| compound | space group | system | method | remark | result | measured |
|---|---|---|---|---|---|---|
| inverse perovskite lithium barium fluoride | - | - | DFT (PBE) | of the electrons alone, at long wavelengths | refractive index (RI) 1.61; optical birefringence 0.000 | refractive index = 1.64 (at 193 nm) |
| orthorhombic BiMg2VO6 | Pnma | - | B3LYP | - | unit-cell parameter a 12.498 Å; cell parameter along the b axis 5.485 Å; lattice constant c 7.951 Å | - |
| Ba2BiInSe5 | Cmc21 | on the r2SCAN+rVV10 structure | DD-r²SCANH with spin-orbit coupling | - | calculated band-gap energy 1.9 eV | band gap = 1.4 eV |
| rhombohedral SnP2S6 | R3 | - | DFT (PBE) | - | atomic volume 27 Å³ per atom | - |
| A15 V3Ge | - | - | optB86b-vdW | - | formation energy -0.4 eV/atom | formation enthalpy = -141.2 kJ/mol (cubic, 298 K) |
| perovskite gadolinium scandate | - | - | r²SCAN+D4, with HSE06's ε∞ | - | static dielectric constant κ 25 | static permittivity = 21 (orthorhombic perovskite, single crystal, 298 K) |
| monoclinic ZnB12O14(OH)10 | P21/c | - | DFT (PBEsol) | - | atomic volume 9 Å³ per atom | volume = 8.94 Å³/atom (296 K, diffraction) |
| orthorhombic YAu3 | Pmmn | - | rev-vdW-DF2 | - | formation energy -0.8 eV/atom | - |
| tetragonal BaCuSF (barium copper sulfur fluoride) | P4/nmm | based on the r2SCAN crystal structure | DD-RSH-CAM with spin-orbit coupling | - | calculated band-gap energy 3.7 eV | optical gap = 3.2 eV (at about 300 K) |
| Cd2SnO4 | Pbam | on the r2SCAN structure | B3LYP | - | calculated minimum direct energy gap 2.41 eV | - |
| NaCl-type lithium bromide | - | - | rev-vdW-DF2 | - | isotropic shear modulus 18.6 GPa; aggregate Young's modulus 45.7 GPa; Poisson coefficient ν in the isotropic approximation 0.225; elastic tensor component C11 49.5 GPa; elastic tensor component C12 16.7 GPa; elastic tensor component C13 16.7 GPa | shear modulus = 14.7 GPa (rock salt, 300 K, Hill average of single-crystal elastic constants, ultrasonic pulse), Young's modulus = 37.67 GPa (NaCl structure, polycrystal, 298 K, Voigt-Reuss-Hill average of single-crystal constants, from single-crystal elastic constants), Poisson's ratio = 0.259 (rock salt, 300 K, Hill average of single-crystal elastic constants, ultrasonic pulse), C11 = 39.4 GPa (rocksalt), C12 = 18.9 GPa (NaCl type, single crystal, 300 K, adiabatic) |
| Eu2ZnGe2OS6 | P-421m | - | PBE0 | - | unit-cell parameter a 9.435 Å; lattice constant c 6.191 Å | a = 9.397, c = 6.159 Å (powder XRD) |
| C15 HoIr2 | - | - | DFT (PBE) | - | formation energy -0.8 eV/atom | - |
| rock-salt NaBr | Fm-3m | - | rev-vdW-DF2 | - | isotropic shear modulus 13.0 GPa; aggregate Young's modulus 32.6 GPa; Poisson coefficient ν in the isotropic approximation 0.250; elastic tensor component C11 47.1 GPa; elastic tensor component C12 9.0 GPa; elastic tensor component C13 9.0 GPa | shear modulus = 11.71 GPa (rock salt, 300 K, Hill average of single-crystal elastic constants, ultrasonic pulse), Young's modulus = 29 GPa, Poisson's ratio = 0.264 (rock salt, 295 K, Hill average of single-crystal elastic constants, ultrasonic pulse), C11 = 38.7 GPa (rock-salt, single crystal, 293 K), C12 = 10.13 GPa (NaCl type, single crystal, 298 K, adiabatic) |
| cubic ErPdBi | F-43m | - | PBE+D3 | - | formation energy -0.9 eV/atom | - |
| β-silver(I) telluride | P21/c | - | HSEsol | - | calculated band-gap energy 0.0 eV | band gap = 0.05 eV |
| rhombohedral chromium(III) bromide | - | - | PBE0 | - | atomic volume 31 Å³ per atom | volume = 25.74 Å³/atom (diffraction) |
| Gd4GaSbS9 | Aea2 | on the r2SCAN structure | B3LYP | - | calculated band-gap energy 3.5 eV | band gap = 2.41 eV (orthorhombic) |
| chalcopyrite copper gallium disulfide | I-42d | based on the r2SCAN crystal structure | CAM-B3LYP | - | calculated band-gap energy 4.9 eV | band gap = 2.4 eV (chalcopyrite) |
| sillenite bismuth silicon oxide | - | - | DFT (PBEsol) | - | isotropic shear modulus 33.4 GPa; aggregate Young's modulus 85.1 GPa; Poisson coefficient ν in the isotropic approximation 0.274; elastic tensor component C11 127 GPa; elastic tensor component C12 30.5 GPa; elastic tensor component C13 30.5 GPa | shear modulus = 33 GPa, Young's modulus = 84 GPa, Poisson's ratio = 0.28, C11 = 129.8 GPa (cubic, single crystal, 298 K), C12 = 29.7 GPa (cubic, single crystal, 298 K) |
| paraelectric antimony sulfide iodide | - | - | HSEsol | - | calculated minimum direct energy gap 2.34 eV | smallest direct gap = 1.88 eV (paraelectric, along c, 298 K, E parallel to c, absorption edge) |
| cubic Na2Te (sodium telluride) | Fm-3m | - | optB86b-vdW | - | formation energy -0.9 eV/atom | formation enthalpy = -84 kcal/mol (298 K) |
| monoclinic SnGeS3 | P21/c | structure from r2SCAN with the rVV10 vdW correction | DD-RSH-CAM with spin-orbit coupling | - | calculated minimum direct energy gap 2.58 eV | band gap = 2.23 eV |
| hübnerite (manganese(II) tungstate) | - | - | rev-vdW-DF2 | - | elastic tensor component C33 268 GPa; elastic tensor component C44 68.4 GPa; elastic tensor component C66 44.2 GPa | - |